{"compound": "monoclinic Ca2Ge3O8", "space_group": "C2/m", "method": "evGW0", "calculated band gap [eV]": 6.15}
{"compound": "rhombohedral GdLiTe2", "space_group": "R-3m", "method": "r²SCAN", "calculated band gap [eV]": 1.36}
{"compound": "hexagonal AlCdGd3S7", "space_group": "P6_3", "method": "HSE06", "calculated band gap [eV]": 3.31}
{"compound": "Mg14HgCdO16", "space_group": "P4/mmm", "method": "HSE06", "calculated band gap [eV]": 2.89}
{"compound": "triclinic Bi4O11Ta2", "space_group": "P-1", "method": "an optimally tuned hybrid with spin-orbit coupling", "calculated band gap [eV]": 3.90}
{"compound": "orthorhombic AlBa4NbO8", "space_group": "Cmmm", "method": "HSE06", "calculated band gap [eV]": 4.22}
{"compound": "orthorhombic HfN2Zn", "space_group": "Pna2_1", "method": "r²SCAN", "calculated band gap [eV]": 2.94}
{"compound": "orthorhombic CdGaNO", "space_group": "Pca2_1", "method": "G0W0 with spin-orbit coupling", "calculated band gap [eV]": 1.86}
{"compound": "tetragonal HfSiTe", "space_group": "P4/nmm", "method": "r2SCAN+rVV10", "calculated band gap [eV]": 0.00}
{"compound": "rhombohedral Mg3NiO4", "space_group": "R-3m", "method": "HSE06", "calculated band gap [eV]": 5.16}
{"compound": "orthorhombic HgO4S", "space_group": "Pmn2_1", "expt.": "band gap 4.13 eV (298 K, UV-Vis-NIR transmittance)", "method": "r2SCANh", "calculated band gap [eV]": 2.94}
{"compound": "RbMoSbO6", "space_group": "Ima2", "method": "G0W0 with spin-orbit coupling", "calculated band gap [eV]": 4.44}
{"compound": "cubic Cr2Mg3O12Si3", "space_group": "Ia-3d", "method": "HSE06", "calculated band gap [eV]": 5.60}
{"compound": "monoclinic GeMo2O8", "space_group": "P2/c", "method": "HSE06", "calculated band gap [eV]": 3.91}
{"compound": "tetragonal As2Cd", "space_group": "I4_122", "expt.": "band gap 1.0 eV (298 K)", "method": "HSE06", "calculated band gap [eV]": 0.92}
{"compound": "orthorhombic GaMg2N4P", "space_group": "Pmn2_1", "method": "HSE06", "calculated band gap [eV]": 4.09}
{"compound": "rhombohedral Ba2NdO6Sb", "space_group": "R-3", "method": "HSE06", "remark": "4f levels left out", "calculated band gap [eV]": 5.73}
{"compound": "orthorhombic BaNb2O6", "space_group": "Pmma", "expt.": "BaNb2O6 (C2221): band gap 3.77 eV (powder, diffuse reflectance)", "method": "r²SCAN", "calculated band gap [eV]": 2.32}
{"compound": "orthorhombic NiSr2", "space_group": "Pnma", "method": "r2SCAN+rVV10", "calculated band gap [eV]": 0.00}
{"compound": "tetragonal ordered InAs0.25P0.75", "space_group": "I-42m", "method": "an optimally tuned hybrid with spin-orbit coupling", "calculated band gap [eV]": 1.09}
{"compound": "rhombohedral Al2S6Zn3", "space_group": "R3", "method": "r2SCAN+rVV10", "calculated band gap [eV]": 3.20}
{"compound": "orthorhombic CdSSe4Zn4", "space_group": "Imm2", "method": "HSE06", "calculated band gap [eV]": 2.36}
{"compound": "defect chalcopyrite In2Te4Zn", "expt.": "band gap 1.4 eV (roughly, a direct gap, at an unstated temperature, by optical absorption)", "method": "an optimally tuned hybrid with spin-orbit coupling", "calculated band gap [eV]": 1.65}
{"compound": "orthorhombic CaO5V2", "space_group": "Pmmn", "method": "r²SCAN", "calculated band gap [eV]": 1.17}